DFT results

- Mg$_2$SiGeO$_6$ (space group R3), +1.5% isotropic strain within the (0001) plane: PBE0@PBE theoretical E$_g$ 7.22 eV
- Sn$_2$NiCu$_4$Ag (space group R3m): PBEsol density of states N(E) averaged over approximately E$_F$ ± 0.2 eV 0.310 states/eV per atom
- SiGe (space group P6$_3$/mmc): PBEsol ΔE$_f$ 0.28 eV/atom
- AgCuCl2 (space group P3m1): PBEsol (remark: doubtful: the gap is so narrow that the bands may be inverted) hole effective mass m$_h$* harmonically averaged over directions 0.653 m_e
- Cs$_2$BrI (space group P4/mmm): r²SCAN m$_e$* 0.32 m_e
- Cu$_4$YLi (space group F-43m): LDA B$_0$ 118 GPa
- In2AlAs3 (space group P3m1): PBEsol+D3(BJ) (remark: doubtful: it includes the strain energy of another functional's geometry) ΔE$_f$ -0.19 eV/atom
- Fe5Co3B4 (space group Cm), -1.6% biaxial strain in the (010) plane: LDA unit-cell parameter a 6.819 Å, cell length b 4.163 Å, length of lattice vector c 6.878 Å, ρ 8.493 g/cc, average nearest-neighbor distance 2.067 Å, min. Co–1NN distance 2.068 Å
- Cu3Ni5 (space group I4/mmm): PBE unit-cell parameter a 5.013 Å, length of lattice vector c 7.154 Å, ρ 8.943 g/cc, average nearest-neighbor distance 2.506 Å
- γ-Ge3N4 (space group Fd-3m): HSE06@PBE theoretical E$_g$ 3.35 eV
- M'-LuTaO4 (space group P2/c): PBEsol lowest zone-center optical phonon frequency (negative if imaginary) 99.97 cm⁻¹, relative permittivity ε$_r$ (electronic contribution, averaged over directions) 4.835, polarization-averaged long-wavelength refractive index 2.199 [measured: electronic permittivity = 4.18 (M'-type fergusonite, P2/a, ceramic, 300 K, infrared reflectivity fit)]
- Pt$_2$HfLa (space group Amm2): vdW-DF-C09 density of states N(E) averaged over approximately E$_F$ ± 0.2 eV 0.635 states/eV per atom, mean magnitude of the group velocity on the Fermi surface 4.350 10⁵ m/s
- monoclinic barium bismuthate (space group C2/m), +1.2% isotropic strain within the (010) plane: r²SCAN maximum first-shell bond length around oxygen 2.336 Å, out-of-plane strain normal to (010) -0.947 %
- trigonal selenium, +2% isotropic strain within the (0001) plane: PET-MAD-S 1.6+D3(BJ) (machine-learned potential) (remark: doubtful: it relaxed to a cell whose proportions differ from the given one's by over 8%) E(ε) − E(0) 1.053 meV/atom, average in-plane stress (tensile positive) 0.282 GPa
- wurtzite indium antimonide: PBEsol ΔE$_f$ -0.07 eV/atom [measured: InSb (cubic, F-43m): formation enthalpy = -30.5 kJ/mol (298 K)]
- SiWO$_5$ (space group I4mm), under 1.5 GPa pressure: HSE06@PBE theoretical E$_g$ 3.47 eV
- NiBr2, sheet: rSCAN ionization energy 6.48 eV
- corundum-type vanadium sesquioxide (space group R-3c), -1.5% uniaxial deformation along [0001]: PBE (remark: doubtful) density of states N(E) averaged over approximately E$_F$ ± 0.2 eV 0.355 states/eV per atom, spin polarization P close to the Fermi level 49.40 %
- Hf$_2$N$_2$ClBr, nanosheet: HSE06@PBE theoretical smallest direct gap 3.654 eV
- Ga$_2$InScO$_6$ (space group Cm): MACE-MPA-0 (machine-learned potential) V/N 12.5 A^3/atom
- Zr$_3$HfO$_8$ (space group Amm2), +1% isotropic strain within the (010) plane: PET-OMat-S (machine-learned potential) V/N 11.6 A^3/atom
- CoRu$_2$Ir (space group P-6m2): MACE-MPA-0 (machine-learned potential) B$_0$ 320 GPa
- SnTiS$_3$Se (space group P3m1), +0.8% isotropic strain within the (0001) plane: PBE+D3(BJ) (remark: without LO-TO splitting) maximum zone-center phonon frequency (no LO-TO splitting) 359 cm⁻¹
- Cr$_3$Mn$_3$O$_8$ (space group R-3m): PBE (remark: not the ground state) ΔE$_f$ -1.74 eV/atom